First-principles data

| compound | space group | system | functional | remark | result | experimental value |
|---|---|---|---|---|---|---|
| SbSe | P3̄m1 | - | r2SCAN+rVV10 | - | crystallographic density D_x 5.93 g/cm3; signed distance to the hull of all other phases (positive above) 20 meV per atom; cohesive energy 2.95 eV/atom; density of states at the Fermi level 0.03 per eV per atom | - |
| perovskite MnVO₃ | - | - | r2SCAN+U | - | bulk modulus B_0 198 GPa | - |
| Ag₂HgGeSeS₃ | Pmn2₁ | - | r2SCAN+rVV10 | - | shear modulus of elasticity 13 GPa; E 36 GPa | - |
| Na2CdSnS4 | I-42m | (001) surface | r2SCAN+rVV10 | - | surface energy per unit area 0.53 J m-2 | - |
| Mg₂ZnS₃ | Cc | - | HSEsol | - | enthalpy of formation -1.36 eV/atom | - |
| Mo₁₃O₃₃ | P1 | - | r2SCAN+U | the magnetic order is undecided | maximum local magnetic moment 1.30 Bohr magnetons; magnetisation μ_0M 0.00 T | - |
| Ca7CdHf12O32 | Cm | - | DFT-r2SCAN | - | crystallographic density D_x 6.93 g/cm3; signed distance to the hull of all other phases (positive above) 67 meV per atom; cohesive energy 7.05 eV/atom | - |
| SrGa₂As₂ | P2/m | - | DFT-HSE06 | - | computed min. direct gap 0.83 eV; computed electronic band gap E_g with SOC included 0.82 eV | - |
| Ni₂MnTe₃ | P6₃/mmc | - | r2SCAN+rVV10 | with most of the surface rearranged | Wulff-averaged surface energy 0.47 J m-2; relative area of the most exposed facet family in the Wulff construction 46 %; ECS flatness 2; elongation of the Wulff polyhedron 1; sphericity of the equilibrium crystal shape 0.85; E_f of a 5 nm nanoparticle -0.178 eV/atom | - |
| wurtzite InAs | P63mc | - | HSE06+D3 | - | computed min. direct gap 0.65 eV; computed electronic band gap E_g with SOC included 0.52 eV; crystallographic density D_x 5.76 g/cm3; signed distance to the hull of all other phases (positive above) 9 meV per atom | InAs (phase not stated): density = 5.67 g/cm³ (single crystal, 4 K); InAs (wurtzite, P63mc): band gap = 0.48 eV (nanostructure, 10 K, polarized photocurrent spectroscopy) |
| SrBiO₃ | R3 | - | DFT-r2SCAN | - | net spin moment 0.00 μ_B/atom | - |
| La2NiPtO6 | P21/c | - | DFT-r2SCAN | - | net spin moment 0.00 μ_B/atom | - |